Simulation summary

1. monoclinic CrFeGa2O6 (Pc): r²SCAN+U maximum local moment m_max 3.91 μB, saturation magnetization 0.00 T, energy gain of the FM state over the most stable alternative spin configuration -87 meV per magnetic atom
2. orthorhombic Br2F2K2Pd (Pmm2): r²SCAN r2SCAN-calculated ε_inf 2.92
3. tetragonal Ge2Mn2Sc (I4/mmm): r²SCAN heat of formation -0.45 eV per atom
4. alpha-O4SiTh: r²SCAN0 magnetic moment per atom 0.00 Bohr magnetons per atom
5. tetragonal CuIn3P2Te2 (P-4m2): HSE theoretical electronic band gap 0.75 eV
6. rhombohedral O4RbScTi (R-3): r²SCAN+rVV10 B0 68 GPa
7. rhombohedral As2CaGa2 (R-3m): r²SCAN mass density 4.77 g/cm^3, E_hull (compound itself excluded from the hull) -21 meV per atom, cohesive energy (E_coh) 3.48 eV per atom [measured: As2CaGa2 (trigonal): density = 4.793 g/cm³ (200 K, calculated from X-ray cell)]
8. cubic Mg3MnNi2 (Fd-3m): r²SCAN mass density 4.33 g/cm^3, E_hull (compound itself excluded from the hull) -11 meV per atom, cohesive energy (E_coh) 3.11 eV per atom, total density of states (TDOS) at EF 0.55 per eV per atom
9. sphalerite TeZn: HSE06 with spin-orbit coupling offset of the smallest direct gap above the band gap from the HSE06 hybrid functional with spin-orbit interaction 0.00 eV
10. Mg2NbN3 (Cmc21): HSE atomic volume 13.1 Å3/atom
11. orthorhombic AsMnNi (Pnma): r²SCAN atomic volume 13.9 Å3/atom
12. cubic Na2O (Fm-3m), metal: Na: r²SCAN onset voltage of reduction relative to sodium 0.00 V, Na capacity of the first reduction step 0 mAh/g, oxidative stability limit versus sodium 1.68 V, gravimetric capacity from sodium released in the initial oxidation step 432 mAh/g
13. Y8Ge3I8 (P-1): r²SCAN+rVV10 magnetic moment per atom 0.00 Bohr magnetons per atom
14. cubic AuGdSn (F-43m): r²SCAN heat of formation -0.91 eV per atom
15. orthorhombic BaHgS2 (Pmc2_1): HSE theoretical direct band gap 2.07 eV
16. hexagonal B2Co3Hf (P6/mmm), compare: mixture: GGA-PBE equilibrium volume V0 (GGA-PBE) 10.25 Å3/atom, PBE formation energy -0.578 eV per atom [measured: volume = 10.27 Å³/atom (diffraction)]
17. tetragonal Co2NiSi5Sr2 (P4mm): r²SCAN theoretical electronic band gap 0.00 eV
18. cubic CrPtSb (F-43m): GGA-PBE theoretical electronic band gap 0.00 eV
19. tetragonal AlO3Y (I4/mcm): TASK theoretical electronic band gap 5.11 eV
20. cubic CuGa (Pm-3m): r²SCAN+rVV10 magnetic moment per atom 0.00 Bohr magnetons per atom
21. cubic Cl6Cs2SbTl (Fm-3m): r²SCAN+rVV10 heat of formation -1.64 eV per atom
22. monoclinic BaSn2 (P2_1/m), no spin: GGA-PBE heat of formation -0.50 eV per atom
23. Cs3CoFeO5 (P21/m): r²SCAN+U heat of formation -1.50 eV per atom
24. orthorhombic CrO4Ru (Cmmm): r²SCAN+U heat of formation -1.70 eV per atom